DFT results

Task: estimate the r2SCAN result for ordered Mg₀.₂₅Hg₀.₇₅Pt (I4/mmm).
Answer: modulus of rigidity 45 GPa and modulus of elasticity in tension 124 GPa

Task: estimate the r2SCAN+rVV10 result for AlSbSiO6 (P312).
Answer: mass per unit volume 5.41 g cm⁻³, E_compound − E_competing phases 175 meV per atom and cohesion energy 5.59 eV atom⁻¹

Task: estimate the r2SCAN result for La₂MgGeO₆ (P2₁/c).
Answer: net magnetization 0.0 Bohr magnetons per atom

Task: estimate the r2SCAN result for Hf4Mo3Mn5 (P-6m2).
Answer: enthalpy of formation -0.2 eV atom⁻¹

Task: estimate the r2SCAN result for KBaAs (F4̄3m).
Answer: net magnetization 0.0 Bohr magnetons per atom

Task: estimate the r2SCAN+rVV10 result for V₉Si₈O₂₃F₄ (P1̄).
Answer: max. atomic moment 2.16 Bohr magnetons, volume magnetization μ0M 0.00 T and energy of the lowest non-ferromagnetic order relative to the ferromagnetic state -254 meV per magnetic atom

Q: What does PBEsol give for CoBe₃ (Pm3̄m)?
A: The enthalpy of formation is -0.2 eV atom⁻¹.

Task: estimate the r2SCAN result for Sr2CuNiCoFeN4 (P1).
Answer: volume 14 Å³ per atom

Task: estimate the r2SCAN result for HfFe₄Si₂ (Pnnm).
Answer: enthalpy of formation -0.4 eV atom⁻¹

Task: estimate the r2SCAN result for ZrWN₂ (P2₁/m).
Answer: net magnetization 0.0 Bohr magnetons per atom

Q: What does r2SCAN give for Ni₄SiB (P4/nbm)?
A: The mass per unit volume is 7.76 g cm⁻³, the cohesion energy is 5.23 eV atom⁻¹ and the electronic DOS g(EF) is 0.49 per eV per atom.

Task: estimate the r2SCAN+rVV10 result for the (110) surface of Fr₄RaSr₂CaBi₄ (Pmn2₁).
Answer: surface formation energy 0.4 J/m^2

Task: estimate the r2SCAN result for Fe₄GeO₈ (R3m).
Answer: modulus of rigidity 72 GPa and modulus of elasticity in tension 188 GPa

Q: What does r2SCAN give for the (101̄2) surface of Co₂GaGe (P6̄m2)?
A: The surface formation energy is 1.3 J/m^2.

Q: What does r2SCAN give for B₆As (R3̄m)?
A: The mass per unit volume is 3.60 g cm⁻³, the E_compound − E_competing phases is -180 meV per atom and the cohesion energy is 5.93 eV atom⁻¹.
Experimentally, it has a density of 3.59 g/cm³ (boron carbide type, rhombohedral, 300 K, pycnometric).

Task: estimate the r2SCAN+U result for CdMn₃Ti₂O₈ (Imm2).
Answer: net magnetization 0.0 Bohr magnetons per atom

Task: estimate the r2SCAN+rVV10 result for MgMoF₈ (P1̄).
Answer: computed E_gap 0.6 eV

Task: estimate the r2SCAN+rVV10 result for MgNi₂Bi (P3̄).
Answer: volume 18 Å³ per atom

Task: estimate the PBEsol+DMFT at 600 K with a fixed double counting, paramagnetic result for VCoRuSi (P4/nmm) (double counting: fixed, bands: pbesol, kelvin: 600).
Answer: gap in the paramagnetic DMFT spectral function 0.0 eV, DMFT mass renormalization 1.77, electronic specific heat coefficient γ per formula unit from dynamical mean-field theory 24.0 mJ/(mol K²), maximum persistent local moment μ_loc (one Cartesian component, paramagnetic DMFT) 0.60 Bohr magnetons and largest DMFT instantaneous on-site magnetic moment (z component) 1.84 Bohr magnetons

Task: estimate the r2SCAN+U result for CsFe₃W₂O₁₁ (P321).
Answer: bulk modulus B0 29 GPa

Q: What does r2SCAN+U give for VO2 (Pmn21)?
A: The energy of the lowest non-ferromagnetic order relative to the ferromagnetic state is 4 meV per magnetic atom.

Task: estimate the r2SCAN result for Pd₂InF₇ (P2₁2₁2).
Answer: mass per unit volume 5.43 g cm⁻³, E_compound − E_competing phases 11 meV per atom and cohesion energy 3.63 eV atom⁻¹

Q: What does r2SCAN+rVV10 give for Sc₂Si₅Sb₃ (Cmcm)?
A: The mass per unit volume is 4.17 g cm⁻³, the E_compound − E_competing phases is 98 meV per atom, the cohesion energy is 4.44 eV atom⁻¹ and the electronic DOS g(EF) is 0.12 per eV per atom.

Q: What does r2SCAN+U give for CuWO₄ (I4₁/a)?
A: The bulk modulus B0 is 162 GPa.
Measurements on CuWO4 (triclinic cuproscheelite, P-1) find a bulk modulus of 139 GPa (high-pressure powder x-ray diffraction).

Q: What does HSE06 give for ZrRuO₄ (I4₁md)?
A: The max. atomic moment is 1.16 Bohr magnetons, the volume magnetization μ0M is 0.00 T and the energy of the lowest non-ferromagnetic order relative to the ferromagnetic state is -85 meV per magnetic atom.

Q: What does r2SCAN give for Fe₈NiRh₇ (Pm3̄m)?
A: The modulus of rigidity is 63 GPa and the modulus of elasticity in tension is 171 GPa.

Task: estimate the r2SCAN result for SrCrCoPdP3 (P21/m).
Answer: max. atomic moment 2.20 Bohr magnetons, volume magnetization μ0M 0.00 T and absolute value of the spin polarization at EF 0.00 %

Task: estimate the r2SCAN result for FePd₂Cd (P4/mmm).
Answer: mass per unit volume 10.19 g cm⁻³, E_compound − E_competing phases 109 meV per atom, cohesion energy 3.67 eV atom⁻¹ and electronic DOS g(EF) 0.56 per eV per atom

Task: estimate the r2SCAN result for Y₂HfO₅ (Pnma).
Answer: enthalpy of formation -3.8 eV atom⁻¹

Q: What does r2SCAN give for Pd7Pt6Cu19 (R-3m)?
A: The bulk modulus B0 is 187 GPa.

Q: What does r2SCAN+U+rVV10 give for NiCo₂SnO₆ (C2/m)?
A: The enthalpy of formation is -1.3 eV atom⁻¹.

Q: What does HSE06 give for 2H-MoSe2 (P63/mmc)?
A: The computed E_gap is 1.4 eV.
In experiments on MoSe2 (P63/mmc), the band gap is 1.11 eV.